## trigonal Sr₂CN₂F₂ [P-3m1, No. 164]
r2SCAN+D3(BJ) results
mean atomic volume: 16.6 Å³/atom

## tetragonal Ga₄AsPSb₂ [I-4, No. 82]
LDA results
mean atomic volume: 24.2 Å³/atom

## orthorhombic Cu₂SnSiO₆ [Pmm2, No. 25]
rVV10 results
remark: not the ground state
mean atomic volume: 12.4 Å³/atom

## Na2CaPbCl6 [R3]
PBEsol results
mean atomic volume: 27.0 Å³/atom

## rhombohedral In₃Ga₃AlP₇ [R3m, No. 160]
r2SCAN results
mean atomic volume: 22.6 Å³/atom

## monoclinic Ag₂CO₃ [P2₁/m, No. 11], at 10 GPa
HSE06 results
mean atomic volume: 11.2 Å³/atom
experiment: Ag2CO3 (P21/m) at ambient pressure: volume = 12.57 Å³/atom (diffraction)

## MgB2C2 [Pnnm]
revTPSS results
mean atomic volume: 9.2 Å³/atom

## trigonal HfZrS₂Te₂ [P3m1, No. 156]
LDA results
mean atomic volume: 25.0 Å³/atom

## CsKRb2Na4Te4 [I4mm]
r2SCAN results
mean atomic volume: 37.8 Å³/atom

## rhombohedral ordered W₀.₅Mo₀.₅O₂ [R3m, No. 160]
vdW-DF-C09 results
mean atomic volume: 11.1 Å³/atom

## Pd2AgZn6 [P-62m]
MACE-MPA-0 (machine-learned potential) results
mean atomic volume: 15.3 Å³/atom

## orthorhombic TaAgPd [Ama2, No. 40]
r2SCAN results
mean atomic volume: 16.2 Å³/atom

## CuBiS2 [Pnma], at 4.5 GPa
PET-MAD-S 1.6 (machine-learned potential) results
mean atomic volume: 20.5 Å³/atom
experiment: CuBiS2 (Pnma) at ambient pressure: volume = 21.81 Å³/atom (diffraction)

## monoclinic LuSc₂S₄ [C2/m, No. 12]
HSE06 results
mean atomic volume: 20.9 Å³/atom

## monoclinic Co₂NiAl₃ [C2/m, No. 12], -4.5% biaxial strain in the (001) plane
HSE06 results
mean atomic volume: 11.2 Å³/atom

## monoclinic Cu₃Sc₂AlO₆ [C2/m, No. 12]
PBEsol results
mean atomic volume: 11.7 Å³/atom

## rhombohedral Ti₂CAs [R-3m, No. 166]
TPSS results
mean atomic volume: 13.4 Å³/atom

## Ga3AlNAs3 [Amm2]
PET-MAD-S 1.6 (machine-learned potential) results
mean atomic volume: 19.7 Å³/atom

## orthorhombic Lu₂AlSi₂ [Immm, No. 71]
PBEsol results
mean atomic volume: 18.5 Å³/atom
experiment: volume = 19.07 Å³/atom (diffraction)

## orthorhombic In₂Ga₃AsSb₄ [Imm2, No. 44]
PBEsol results
mean atomic volume: 29.6 Å³/atom

## Sr3Ga2O6 [I4/mmm]
LDA results
mean atomic volume: 13.1 Å³/atom

## monoclinic ordered In₀.₅Ga₀.₅Te [Cm, No. 8]
PET-OMAD-S+D3(BJ) (machine-learned potential) results
remark: doubtful: it relaxed to a cell whose proportions differ from the given one's by over 8%
mean atomic volume: 26.0 Å³/atom

## monoclinic ordered ZnS₀.₂₅Te₀.₇₅ [C2/m, No. 12]
PBEsol results
mean atomic volume: 21.1 Å³/atom

## tetragonal Mn₃NiAs [P-4m2, No. 115]
r2SCAN results
mean atomic volume: 18.5 Å³/atom